Experimentally, In0.75Ga0.25P (P63mc) has a band gap of 1.6 eV (nanostructure, 10 K, photoluminescence assigned to band-to-band emission). We ran DFT-PBEsol on ordered In$_{0.75}$Ga$_{0.25}$P (R3m, No. 160) (under uniaxial strain of -1.5% in the [0001] direction) and found that its theoretical band gap is 0.5 eV.

Experiment gives LiTaO3 (R3c) a smallest direct gap of 4.9 eV (298 K). We ran SCAN on ferroelectric lithium metatantalate (R3c, No. 161) and found that its theoretical smallest direct gap is 4.198 eV.

We ran DFT-PBEsol on GaB2N2P (P3m1) and found that its lattice constant a is 3.005 Å, its lattice constant c is 7.423 Å, its density is 4.300 g/cm³ and its mean distance to the nearest neighbour is 1.749 Å.

Experiment gives unstrained VO2 (P21/c) a density of 4.65 g/cm³. We ran DFT-r2SCAN on vanadium(IV) oxide (I4/mmm, No. 139) ((100) in-plane biaxial strain of -1%) and found that its lattice constant c is 5.735 Å, its density is 1.968 g/cm³, its mean distance to the nearest neighbour is 1.766 Å, its shortest distance from V to its first shell of neighbours is 1.764 Å, its longest distance from V to its first shell of neighbours is 1.774 Å and its strain normal to the (100) plane is 1.583 %.